Task: estimate the r2SCAN+U result for monoclinic BaMnSi₂O₆ in No. 4.
Answer: theoretical band gap 3.39 eV

Task: estimate the HSE06 result for tetragonal strontium disulfide (SrS₂) in No. 140.
Answer: theoretical band gap 2.34 eV
In experiments on SrS2 (C2/c), the band gap is 2.47 eV (nanostructure, diffuse reflectance).

Task: estimate the HSE06 result for tetragonal copper monoiodide (CuI) in No. 129.
Answer: theoretical band gap 2.86 eV
In the lab, CuI (F-43m) shows a band gap of 2.95 eV.

Task: estimate the HSE06 result for LiZnTeCl in Pca21.
Answer: theoretical band gap 3.55 eV

Q: What does HSE06 give for tetragonal Tl₂BaPbTe₄ (thallium barium lead telluride) in No. 121?
A: The theoretical band gap is 0.00 eV.

Task: estimate the HSEsol result for BaZnO2 in I-42d.
Answer: theoretical band gap 4.01 eV

Q: What does r2SCAN+rVV10 give for rhombohedral gadolinium sesquitelluride (Gd₂Te₃) in No. 148?
A: The theoretical band gap is 1.62 eV.

Q: What does DD-RSH-CAM give for monoclinic Mg₃H(BH₄)₅ in No. 9?
A: The theoretical band gap is 9.73 eV.

Task: estimate the HSE06 result for hexagonal TlLuS₂ (thallium lutetium sulfide) in No. 194.
Answer: theoretical band gap 1.72 eV

Task: estimate the HSE06 result for Si2O3Cl2 in P321.
Answer: theoretical band gap 7.27 eV

Q: What does HSE06 give for orthorhombic TlMgPS₄ in No. 23?
A: The theoretical band gap is 3.68 eV.

Task: estimate the r2SCAN result for orthorhombic CuCoMnO₄ (copper cobalt manganese oxide) in No. 74.
Answer: theoretical band gap 0.44 eV

Q: What does HSE06 give for Li2SrAs2 in I4/mmm?
A: The theoretical band gap is 0.22 eV.

Q: What does HSE06 with spin-orbit coupling give for B1 cadmium monoxide?
A: The theoretical band gap is 0.88 eV.
Experimentally, CdO (Fm-3m) has an optical gap of 2.5 eV.

Task: estimate the DD-r2SCANH with spin-orbit coupling result for rhombohedral Rb₂Lu₃AuO₆ (rubidium lutetium gold oxide) in No. 166.
Answer: theoretical band gap 4.29 eV

Task: estimate the HSEsol result for tetragonal LiSr₂AlO₄ (lithium strontium aluminum oxide) in No. 82.
Answer: theoretical band gap 5.75 eV

Task: estimate the HSE06 with spin-orbit coupling result for cubic CsK₃F₄ (cesium potassium fluoride) in No. 214.
Answer: theoretical band gap 7.62 eV

Task: estimate the r2SCAN result for cubic Tl₃CrS₄ (thallium chromium sulfide) in No. 217.
Answer: theoretical band gap 0.00 eV

Q: What does r2SCAN+U give for triclinic FeOCl₂ in No. 1?
A: The theoretical band gap is 1.75 eV.

Task: estimate the DD-r2SCANH with spin-orbit coupling result for Ba2Mg(BO3)2 in R-3m.
Answer: theoretical band gap 8.33 eV

Task: estimate the r2SCAN result for monoclinic PbHf₂O₅ (lead hafnium oxide) in No. 12.
Answer: theoretical band gap 2.90 eV

Q: What does r2SCAN give for hexagonal Ta-Ir-Be compound TaIrBe in No. 189?
A: The theoretical band gap is 0.00 eV.

Task: estimate the HSE06 result for monoclinic Li₃TaS₄ (lithium tantalum sulfide) in No. 13.
Answer: theoretical band gap 2.35 eV

Task: estimate the HSE06 result for rhombohedral Gd₄C₂H₂Se in No. 166.
Answer: theoretical band gap 0.32 eV